Computed values

PBE+D3 run on Si2CO6 [C2, monoclinic], [010] axis strained uniaxially by +2.4% finished: calculated energy band gap = 6.4 eV
SevenNet-0+D3(BJ) (machine-learned potential) run on ordered AlIn0.5Ga0.5S3 [R3, rhombohedral] finished: Voigt–Reuss–Hill shear modulus = 33.79 GPa, modulus of elasticity (Hill average) = 89.95 GPa, single-crystal elastic constant C11 = 146.8 GPa, single-crystal elastic constant C12 = 77.51 GPa, single-crystal elastic constant C13 = 56.54 GPa, single-crystal elastic constant C33 = 129.0 GPa
PBEsol run on Ge5Si9 [Imm2, orthorhombic], shear strain of +3.38% between the [100] and [001] directions finished: average distance from each atom to its closest neighbor = 2.367 Å, shortest Ge nearest-neighbour distance = 2.380 Å, d_max from Ge to its first coordination shell = 2.449 Å
HSE06@PBE run on SiO2 [Fd-3m, cubic] finished: calculated energy band gap = 7.2 eV; vs lab value: SiO2 (hexagonal, P3121): band gap = 8.9 eV (direct)
LDA run on Bi2PbCu [P4/mmm, tetragonal] finished: D(E) averaged from about 0.2 eV below to about 0.2 eV above E_F = 0.455 states/eV per atom, average v_F = 9.750 10⁵ m/s
PBEsol run on Zn8AgV3 [P4/mmm, tetragonal] finished: D(E) averaged from about 0.4 eV below to about 0.4 eV above E_F = 0.588 states/eV per atom, near-E_F spin polarization = 2.61 %, largest local spin magnetic moment μ_spin = 1.653 μB
rev-vdW-DF2 run on Pb4C3Ge [P3m1, trigonal] finished: formation energy from the elements = 1.3 eV per atom
RPBE run on FeRhNi2 [P3m1] finished: calculated energy band gap = 0.0 eV
SevenNet-l3i5 (machine-learned potential) run on Sn2InCsO6 [P4/mmm, tetragonal] finished: volume = 14 Å^3/atom
PBE run on TiSb [P6_3/mmc, hexagonal] finished: formation energy from the elements = -0.4 eV per atom
r2SCAN+D3(BJ)-ATM run on TiSiO4 [P-42_1m, tetragonal] (remark: without LO-TO splitting) finished: highest-frequency Γ mode without LO–TO splitting = 887 cm^-1
LDA run on ordered Ge0.5Si2Sn0.5C2 [Imm2, orthorhombic] finished: D(E) averaged from about 0.2 eV below to about 0.2 eV above E_F = 0.095 states/eV per atom
PBE run on ordered GaP0.75As0.25 [Cm, monoclinic], [010] axis strained uniaxially by -1.5% finished: cell length a = 13.06 Å, unit cell dimension b = 3.877 Å, lattice constant c = 6.840 Å, density ρ = 4.345 g cm⁻³, average distance from each atom to its closest neighbor = 2.387 Å, shortest P nearest-neighbour distance = 2.371 Å
GFN1-xTB (tight binding) run on Ga7N6As [R3m] finished: Voigt–Reuss–Hill shear modulus = 40.29 GPa, modulus of elasticity (Hill average) = 104.5 GPa, single-crystal elastic constant C11 = 148.0 GPa, single-crystal elastic constant C12 = 55.75 GPa, single-crystal elastic constant C13 = 49.83 GPa, single-crystal elastic constant C33 = 165.6 GPa
PBEsol run on HfSSe, two-dimensional crystal, uniaxial Δa/a_0 = +1.6%, with a the shortest lattice vector (remark: without LO-TO splitting) finished: highest-frequency Γ mode without LO–TO splitting = 306 cm^-1
PBE run on BVGe2 [R3m] (remark: not the ground state) finished: D(E) averaged from about 0.2 eV below to about 0.2 eV above E_F = 0.791 states/eV per atom, average v_F = 2.838 10⁵ m/s, near-E_F spin polarization = 22.05 %, largest local spin magnetic moment μ_spin = 2.353 μB
PBE run on ordered Ba0.5Sr0.5ZrSe3 [P-6m2, hexagonal] (remark: without LO-TO splitting) finished: highest-frequency Γ mode without LO–TO splitting = 285 cm^-1
TPSS run on NiCoRuSi6 [I4mm, tetragonal], at 4.5 gigapascals finished: D(E) averaged from about 0.2 eV below to about 0.2 eV above E_F = 0.342 states/eV per atom
LDA run on GaBP2 [R3m, rhombohedral] (remark: doubtful: the gap is so narrow that the bands may be inverted) finished: electron effective mass = 0.31 m_0
HSE06@PBE run on baddeleyite-type TaNO, uniaxially strained by +3% along [100], zero transverse strain finished: calculated E_g^dir = 3.577 eV; vs lab value: unstrained TaNO (P21/c): smallest direct gap = 2.67 eV (powder, optical)
SevenNet-0 (machine-learned potential) run on cubic double perovskite NbYBa2O6, +0.75% (110) biaxial strain finished: energy relative to the unstrained structure = 1.291 meV per atom, half-trace of the in-plane stress tensor (compression negative) = 1.731 GPa
PET-MAD-S 1.6 (machine-learned potential) run on ordered PbSe0.5Te0.5 [R-3m, rhombohedral], at 1 gigapascals finished: lowest ω_opt(Γ) (< 0 if imaginary) = 45.33 cm^-1
LDA run on rock-salt LiCl [Fm-3m], +1% biaxial strain in the (111) plane finished: relative permittivity ε_r (electronic contribution, averaged over directions) = 3.167, static refractive index n(0) averaged over directions = 1.780, optical anisotropy Δn (n_e − n_o) = -0.003; vs lab value: unstrained LiCl (Fm-3m): refractive index = 1.662 (at 589 nm, 298 K); unstrained LiCl (NaCl type, Fm-3m): electronic permittivity = 2.7 (infrared reflectivity oscillator fit)
PET-MAD-S 1.6 (machine-learned potential) run on MgSiPAs [R3m, rhombohedral], under biaxial strain of +3% in the (0001) plane, other dimensions fixed finished: energy relative to the unstrained structure = 15.04 meV per atom, half-trace of the in-plane stress tensor (compression negative) = 3.381 GPa
PBE run on rocksalt PbTe, [111] axis strained uniaxially by -1.5% finished: lowest ω_opt(Γ) (< 0 if imaginary) = 23.91 cm^-1
PBEsol run on ordered Sn1.5Si1.5N4 [P-6, hexagonal] finished: volume = 13 Å^3/atom
PBE+SOC run on W3Mo [P2/m] finished: calculated energy band gap = 0.0 eV
PBEsol run on Zr3C [R-3c, rhombohedral] finished: total density of states (TDOS) at E_F = 0.878 states/eV per atom, Voigt–Reuss–Hill shear modulus = 62.91 GPa, modulus of elasticity (Hill average) = 162.5 GPa, single-crystal elastic constant C11 = 217.2 GPa, single-crystal elastic constant C12 = 83.63 GPa, single-crystal elastic constant C13 = 84.25 GPa
PBEsol run on SnLi4H4 [I4/m, tetragonal] finished: density ρ = 2.691 g cm⁻³, cell length a = 7.012 Å, average distance from the Sn site to its 4 nearest neighbors = 2.492 Å
PET-OMAD-S (machine-learned potential) run on RbBC7 [Amm2, orthorhombic] finished: Voigt–Reuss–Hill shear modulus = 65.20 GPa, modulus of elasticity (Hill average) = 159.9 GPa, Voigt-Reuss-Hill Poisson ratio ν_VRH = 0.227, speed of sound (longitudinal, polycrystalline) = 8.725 km s⁻¹, polycrystalline shear wave velocity = 5.188 km s⁻¹, Debye characteristic temperature from elastic data = 714.1 K
HSE06@PBE run on ZnSr2S3 [Pnma, orthorhombic], -1.2% (001) biaxial strain finished: calculated energy band gap = 3.5 eV
r2SCAN run on Bi4O4TeSe [Cmmm], -1% uniaxial strain along [010] finished: volume = 19 Å^3/atom